GeSi3 [Pmma]; WC; volume: 21.1 Å³/atom
TiVC2 [#47]; r2SCAN; formation energy: -0.02 eV/atom
ordered WS0.5Se1.5, isolated sheet, uniaxial ΔL/L_0 = +1.6% along the in-plane direction orthogonal to a shortest lattice vector; GLLB-SC; calculated band gap: 2.02 eV
SrCaTi2O6 [#123], 5 GPa; PBE; calculated smallest direct gap: 2.186 eV
Zn5Ga [#187]; WC; volume: 14.3 Å³/atom
Mg3GeO4 [#12]; PBE+U; mean electron effective mass: 0.81 m_e
SnS2 (stannic sulfide) [#227]; HSE06@PBE; calculated smallest direct gap: 2.035 eV; vs experiment: SnS2 (P-3m1): smallest direct gap = 2.88 eV (optical measurement)
CdCl2 [P-4m2]; GW (G₀W₀@PBE); calculated band gap: 5.04 eV; vs experiment: CdCl2 (R-3m): band gap = 6.4 eV (single crystal, near-normal-incidence reflectance)
CaCu5 [#191], (0001) plane strained biaxially by +1%; PBEsol; density of states within about 0.2 eV of the Fermi level: 0.427 states/eV per atom; mean in-plane stress, positive in tension: 1.211 GPa
ScCu2 [I4/mmm], at 10 GPa; PBEsol; change in volume: -7.161 %
chalcopyrite CuGaTe2 [I-42d], +0.8% biaxial strain in the (001) plane; LDA; calculated band gap: 0.00 eV; vs experiment: unstrained CuGaTe2 (chalcopyrite, I-42d): band gap = 1.23 eV
SiC7 [#215], (001) plane strained biaxially by +0.8%; GFN1-xTB (tight binding); volume: 7.0 Å³/atom
Ga3PSb2 [#156]; PBEsol; density of states within about 0.2 eV of the Fermi level: 0.048 states/eV per atom
Cd3Zn3STe5 [P3m1]; PET-OMat-S+D3(BJ) (machine-learned potential); volume: 29.8 Å³/atom
HfPtNi2Si4 [#6]; TPSS; density of states within about 0.2 eV of the Fermi level: 0.360 states/eV per atom
wurtzite SiGe [P63mc], +2.4% biaxial strain in the (0001) plane; Tersoff (force field); lowest optical phonon at the zone centre (negative if imaginary): 120.0 cm⁻¹